Computed values

[r²SCAN] wurtzite ZnO in P63mc: volume = 12 Å³ per atom; vs expt.: volume 11.90 Å³/atom (293 K, diffraction)
[PBEsol+D3] alpha-SnO, free-standing 2D crystal, 5 layers (remark: doubtful: the gap is so narrow that the bands may be crossed or inverted): computed smallest direct gap = 1.659 eV; vs expt.: bulk SnO (P4/nmm): smallest direct gap 2.27 eV
[PET-MAD-S 1.6 (machine-learned potential)] LiB4Ge in Pmmm, neutral B vacancy (site 1 of 2), 24-atom cell, from the pure elements: formation energy = 2.0 eV
[GGA-PBEsol] AgCuAl in P3m1, no. 156, neutral Al vacancy defect (VAl), 27-atom cell (remark: doubtful: the k-mesh, or the interpolation on it, may be too coarse): density of states within about 0.4 eV of the Fermi level = 0.339 states/eV per atom
[PBE+D3(BJ)] HfSn3S2Se6 in P3m1, no. 156, P incorporated on the Se sublattice (PSe) (site 3 of 6), 1 in 18: substitution energy = 2.1 eV
[r²SCAN] ordered CdS0.5Se0.5 in P3m1, no. 156, Te incorporated on the Se sublattice (TeSe) (site 1 of 3), 1 in 9: lattice constant a = 4.264 Å, lattice constant c = 20.92 Å, mean distance from the doped site to its 4 nearest neighbours = 2.782 Å, change in volume per atom = 1.168 %
[r2SCAN+rVV10] BN in P-6m2, no. 187: shear modulus (Hill average) = 102.8 GPa, Young's modulus (Hill average) = 250.8 GPa, elastic constant C11 = 935.9 GPa, elastic constant C12 = 206.7 GPa, elastic constant C13 = -1.21 GPa, elastic constant C33 = 42.80 GPa; vs expt.: BN (cubic, F-43m): shear modulus 409 GPa (isotropic average); BN (α, P63/mmc): Young's modulus 84.83 GPa (ceramic, 298 K, hot-pressed, parallel to pressing direction)
[GGA-PBE] CuFe in R-3m, no. 166: magnetic moment = 1.3 μB per atom; vs expt.: CuFe (alloy, Fm-3m): saturation moment per atom 1.162 μB (0 K, saturation magnetization)
[GGA-PBE] TaAl12 in Im-3, no. 204: lowest optical phonon at the zone centre (negative if imaginary) = 120.2 cm⁻¹
[GGA-PBE] HfZr2CN2 in I4mm, W substituting for Hf, 1 in 5: lattice constant a = 3.249 Å, lattice constant c = 13.85 Å, mean distance from the doped site to its 6 nearest neighbours = 2.297 Å, change in volume per atom = -0.904 %
[rSCAN] Fe2PtCo in Pmmm, no. 47, (110) surface, 8.5 Å film: work function = 4.9 eV
[GFN1-xTB (tight binding)] InGa2Al3As2P4 in P1, no. 1: volume = 22 Å³ per atom
[PET-OMat-S (machine-learned potential)] IrRhNiAl3 in P4mm, no. 99: lowest optical phonon at the zone centre (negative if imaginary) = 99.31 cm⁻¹
[PET-MAD-S 1.6+D3(BJ) (machine-learned potential)] In3PAsSb in P3m1, no. 156, (11-20) surface, 8.9 Å film: surface energy = 0.6 J/m²
[rev-vdW-DF2] Sn5GeS3Se3, sheet (remark: doubtful): ionization energy = 4.6 eV
[r2SCAN0] Pb4S2SeTe in R3m, (11-20) surface, 4.4 Å film: computed band gap = 3.0 eV
[LDA] ordered Ga0.5Al0.5As0.5Sb0.5 in R3m, no. 160, (11-20) surface, 6.3 Å film (remark: doubtful: the gap is so narrow that the bands may be crossed or inverted): computed band gap = 0.0 eV
[GGA-PBEsol] PtAsBr in P3m1, no. 156, free-standing 2D crystal, 3 layers (remark: doubtful): ionization energy = 4.2 eV
[GGA-PBE] Mn2CoO3 in Immm, no. 71, (001) surface, 13.4 Å film (remark: doubtful: it includes the strain energy of another functional's geometry): surface energy = 1.4 J/m²
[r²SCAN] Ti4HfCN4 in R3m, no. 160, Se incorporated on the N sublattice (SeN) (site 2 of 4), 25% Se: density of states within about 0.4 eV of the Fermi level = 0.416 states/eV per atom
[GGA-PBEsol] ZrVN2 in P-3m1, Ta substituting for Zr, under -4.5% of biaxial strain in the (0001) plane (on the ordered crystal's own axes), 1 in 9: lattice constant a = 2.804 Å, lattice constant c = 5.655 Å, mean distance from the doped site to its 6 nearest neighbours = 2.237 Å, change in volume per atom = -0.255 %
[GGA-PBEsol] ordered Sn0.25Ge0.375Si0.375 in Cm, no. 8, As incorporated on the Sn sublattice (AsSn) (next to 2 Ge, 1 Si and 1 Sn), 25% As: lattice constant a = 13.33 Å, lattice constant b = 4.049 Å, lattice constant c = 7.143 Å, mean distance from the doped site to its 4 nearest neighbours = 2.573 Å, change in volume per atom = -1.967 %
[PET-OMAD-S (machine-learned potential)] TiMo3N2 in Imm2, no. 44: formation energy = -0.7 eV per atom
[GGA-PBE] Ni3Al4 in C2/m, no. 12: formation energy = -0.4 eV per atom